| crystal | symmetry | system | method | remark | result | experiment |
|---|---|---|---|---|---|---|
| rhombohedral Ti₇NbC₄ (titanium niobium carbide) | R3m, no. 160 | - | SevenNet-l3i5 (machine-learned potential) | - | formation energy -0.68 eV/atom | - |
| cubic ZrMg intermetallic | Pm3̄m, no. 221 | - | DFT (PBEsol) | - | N(E) within ~0.2 eV of E_F 0.608 states/eV per atom; average band velocity magnitude at E_F 3.119 10⁵ m/s; Hill-averaged shear modulus G_H 29.97 GPa; isotropic Young's modulus in the Voigt–Reuss–Hill (VRH) scheme 79.41 GPa; Poisson's ratio (Hill) 0.325 | - |
| W2S3Se | P3m1 | +1.2% biaxial strain in the (0001) plane | PBE+D3(BJ) | - | unit-cell edge length a 3.223 Å; length of lattice vector c 12.24 Å; D_calc 8.186 g cm⁻³; average nearest-neighbor distance 2.438 Å; shortest Se nearest-neighbour distance 2.533 Å; d_max from Se to its first coordination shell 2.533 Å | - |
| monoclinic ordered Hf₀.₂₅Ti₀.₇₅O₂ | P2, no. 3 | - | DFT (PBE) | - | calculated bandgap 2.76 eV | - |
| monoclinic Mo₂F₅ (molybdenum fluoride) | C2/c, no. 15 | - | hybrid DFT (HSE06) | not the ground state | calculated bandgap 2.68 eV | - |
| CaMnS2 | I41/amd | - | DFT (PBE) | - | average electron effective mass 0.67 mₑ | - |
| WMoO6 | P4cc | -1% biaxial strain in the (100) plane | DFT (PBE) | - | volume per atom 13.7 Å³ per atom | - |
| cubic SrHfO₃ | - | - | DFT (LDA) | - | formation energy -3.77 eV/atom | SrHfO3 (monoclinic): formation enthalpy -1827 kJ/mol |
| trigonal Pb₂CdSe₃ (lead cadmium selenide) | P3̄m1, no. 164 | - | DFT (r2SCAN) | - | Hill-averaged shear modulus G_H 23.46 GPa; isotropic Young's modulus in the Voigt–Reuss–Hill (VRH) scheme 62.10 GPa; single-crystal elastic constant C11 86.59 GPa; single-crystal elastic constant C12 44.65 GPa; single-crystal elastic constant C13 44.97 GPa | - |
| AlB2-type VB₂ | - | -2% (0001) biaxial strain | MACE-MPA-0 (machine-learned potential) | - | lowest optical-branch frequency at the BZ center (negative for an imaginary mode) 447.9 cm⁻¹ | - |
| LiIO3 | P63 | +2% biaxial strain in the (0001) plane | MACE-MPA-0+D3(BJ) (machine-learned potential) | - | volume per atom 13.3 Å³ per atom | unstrained LiIO3 (P63): volume 13.44 Å³/atom (diffraction) |
| tetragonal PbCu₂O₂ (lead copper oxide) | I4₁/amd, no. 141 | - | SevenNet-l3i5 (machine-learned potential) | without LO-TO splitting | ω_max(Γ) 591 cm⁻¹ | - |
| trigonal Ga₄Al₂P₃As₃ | P3m1, no. 156 | +1% [112̄0] uniaxial strain | DFT (PBEsol) | - | average electron effective mass 0.12 mₑ | - |
| wurtzite ZnS | P6₃mc, no. 186 | from an initial WZ structure | Stillinger-Weber (force field) | - | ΔE relative to P63mc 0.00 meV/atom | - |
| orthorhombic SnWO₅ (tin tungsten oxide) | Pmn2₁, no. 31 | -1.2% [001] uniaxial strain | DFT (PBEsol) | - | average electron effective mass 0.67 mₑ | - |
| trigonal Hf₄Mo₂CN₅ | P3̄m1, no. 164 | - | PW91 | - | formation energy -1.18 eV/atom | - |
| monoclinic Ga₂AlSb₃ (gallium aluminum antimonide) | Cc, no. 9 | - | DFT (PBE) | - | D_calc 4.913 g cm⁻³; average nearest-neighbor distance 2.688 Å; unit-cell edge length a 7.607 Å; lattice parameter b 13.18 Å; length of lattice vector c 7.607 Å; conventional unit cell angle β 109.5 deg | - |
| trigonal MgZn₂Te₃ (magnesium zinc telluride) | P3m1, no. 156 | - | MACE-MPA-0 (machine-learned potential) | - | volume per atom 31.4 Å³ per atom | - |
| monoclinic PtNiGeSi | P2₁, no. 4 | -0.75% [100] uniaxial strain | DFT (LDA) | - | calculated bandgap 0.00 eV | - |
| trigonal TiWN (titanium tungsten nitride) | P3m1, no. 156 | - | SevenNet-0 (machine-learned potential) | - | Hill-averaged shear modulus G_H 104.6 GPa; isotropic Young's modulus in the Voigt–Reuss–Hill (VRH) scheme 279.4 GPa; single-crystal elastic constant C11 416.9 GPa; single-crystal elastic constant C12 172.8 GPa; single-crystal elastic constant C13 217.8 GPa; single-crystal elastic constant C33 535.7 GPa | - |
| Si-III | - | -2% (001) biaxial strain | PET-OMAD-S (machine-learned potential) | - | lowest optical-branch frequency at the BZ center (negative for an imaginary mode) 96.17 cm⁻¹ | - |
| trigonal CaMg₂PBi | P3m1, no. 156 | +2.4% (112̄0) biaxial strain | MACE-MPA-0+D3(BJ) (machine-learned potential) | - | volume per atom 25.3 Å³ per atom | - |
| orthorhombic ordered Ta₀.₅Nb₀.₅HfGe₂ | Pmmm, no. 47 | +2.4% (001) biaxial strain | PBE+D3(BJ) | - | N(E) within ~0.2 eV of E_F 0.508 states/eV per atom; E(ε) − E(0) 10.56 meV/atom; mean in-plane stress (negative in compression) 4.105 GPa | - |
| B2 MgTl | - | +1.5% (001) biaxial strain | DFT (PBEsol) | - | volume per atom 24.0 Å³ per atom | unstrained MgTl (Pm-3m): volume 23.88 Å³/atom (diffraction) |
| trigonal ordered In₀.₅Ga₀.₅N | P3m1, no. 156 | - | SevenNet-0 (machine-learned potential) | - | lowest optical-branch frequency at the BZ center (negative for an imaginary mode) 63.49 cm⁻¹ | - |
| monoclinic YGa₂N₃ (yttrium gallium nitride) | C2/c, no. 15 | - | DFT (LDA) | - | average electron effective mass 0.17 mₑ | - |
| tetragonal RbGaF₄ (rubidium gallium fluoride) | I4̄m2, no. 119 | lattice fixed to that of CsGaF₄ | DFT (LDA) | - | single-crystal elastic constant C33 18.35 GPa; single-crystal elastic constant C44 5.99 GPa | - |
| rhombohedral ordered HgS₀.₇₅Se₀.₂₅ | R3̄m, no. 166 | at 1.5 GPa | PET-OMat-S (machine-learned potential) | - | volume per atom 21.9 Å³ per atom | - |
| cubic ZrSiO₄ | F4̄3m, no. 216 | - | PBEsol+U | - | volume per atom 23.3 Å³ per atom | ZrSiO4 (I41/amd): volume 10.94 Å³/atom (diffraction) |
| tetragonal RuIr intermetallic | P4/mmm, no. 123 | +1.5% (001) biaxial strain | DFT (PBEsol) | without LO-TO splitting | ω_max(Γ) 172 cm⁻¹ | - |
| Li2MgFeF7 | Ima2 | - | PBE+U | - | volume per atom 12.3 Å³ per atom | - |
| GaSe (gallium selenide) | - | freestanding sheet | PBE0@PBE | - | conduction band minimum below the vacuum level 3.37 eV | - |